Calculated properties

Tl4CdI6 [P4/mnc], on the r2SCAN+rVV10 structure
functional: LC-ωPBE
calculated smallest direct band-gap energy E_g,dir: 6.76 eV
experiment: band gap 2.8 eV (direct)

half-Heusler SnPtHf
functional: vdW-DF-cx
calculated smallest direct band-gap energy E_g,dir: 1.85 eV

post-perovskite PtCaO3
functional: DFT-HSE06
calculated smallest direct band-gap energy E_g,dir: 3.27 eV

rhombohedral perovskite cesium germanium chloride, geometry optimized at the r²SCAN+rVV10 level
functional: r2SCANh
calculated smallest direct band-gap energy E_g,dir: 2.51 eV

NaInTe2O6 [Pbca, No. 61]
functional: r2SCAN+rVV10
calculated smallest direct band-gap energy E_g,dir: 3.49 eV

Ba2GdInTe5 [Cmc21]
functional: DFT-HSE06
calculated smallest direct band-gap energy E_g,dir: 1.40 eV

CsTa3O12Se2 [P-3m1, No. 164], using the r²SCAN-relaxed structure
functional: DFT-HSE06
calculated smallest direct band-gap energy E_g,dir: 4.18 eV

Li2WO3(TeO3) [P21/c], on the r2SCAN structure
functional: GLLB-SC
calculated smallest direct band-gap energy E_g,dir: 5.47 eV

cadmium telluromolybdate [P-42_1m, No. 113], geometry optimized at the r²SCAN+rVV10 level
functional: QSGW
calculated smallest direct band-gap energy E_g,dir: 5.85 eV
experiment: band gap 3.59 eV (tetragonal)

spinel Cr2ZnSe4
functional: DFT-r2SCAN
calculated smallest direct band-gap energy E_g,dir: 0.74 eV
experiment: optical gap 1.28 eV (spinel, optical measurement)

Ag2KSbS3 [P-1, No. 2], using the r²SCAN-relaxed structure
functional: LC-ωPBE
calculated smallest direct band-gap energy E_g,dir: 7.22 eV

HgBa2S5 [Pnma, No. 62], geometry optimized at the r²SCAN+rVV10 level
functional: GLLB-SC
calculated smallest direct band-gap energy E_g,dir: 3.08 eV

Nb2Tl4S11 [P-1, No. 2], geometry optimized at the r²SCAN+rVV10 level
functional: B3LYP
calculated smallest direct band-gap energy E_g,dir: 2.33 eV

rock-salt NaCl [Fm-3m], on the r2SCAN structure
functional: DFT-HSE06
calculated smallest direct band-gap energy E_g,dir: 6.56 eV
experiment: band gap 8.5 eV (rock-salt, approximate)

cesium antimony bromide [P-3m1, No. 164]
functional: HSE06, corrected for spin-orbit coupling
calculated smallest direct band-gap energy E_g,dir: 2.45 eV
experiment: optical gap 2.3 eV (trigonal)

K4GeP4S12 [C2/c, No. 15], geometry optimized at the r²SCAN+rVV10 level
functional: LC-ωPBE
calculated smallest direct band-gap energy E_g,dir: 8.28 eV

zinc-blende ZnSe [F-43m]
functional: DFT (LDA)
calculated smallest direct band-gap energy E_g,dir: 1.25 eV
experiment: band gap 2.7 eV (bulk)

cubic Sc2O3 [Ia-3], on the r2SCAN structure
functional: DD-r2SCANH
calculated smallest direct band-gap energy E_g,dir: 6.69 eV
experiment: band gap 6.3 eV

NbSbO4 [Pna2_1, No. 33]
functional: B3LYP
calculated smallest direct band-gap energy E_g,dir: 4.32 eV
experiment: band gap 3.12 eV (powder)

chalcopyrite copper aluminum disulfide [I-42d, No. 122], using the r²SCAN-relaxed structure
functional: HSE06 with spin-orbit coupling
calculated smallest direct band-gap energy E_g,dir: 3.16 eV
experiment: band gap 3.5 eV (optical absorption and thermoreflectance)

fluorite thorium dioxide
functional: DFT-PBEsol
calculated smallest direct band-gap energy E_g,dir: 4.48 eV
experiment: band gap 5.75 eV

barium nickel tantalate [P-3m1, No. 164]
functional: DFT-HSE06
calculated smallest direct band-gap energy E_g,dir: 5.14 eV

Mo3Ni2O8 [P6_3mc, No. 186]
functional: rVV10
calculated smallest direct band-gap energy E_g,dir: 0.33 eV

Pb2Nb2O15Se4 [C2/c, No. 15], using the r²SCAN-relaxed structure
functional: r2SCAN0
calculated smallest direct band-gap energy E_g,dir: 4.85 eV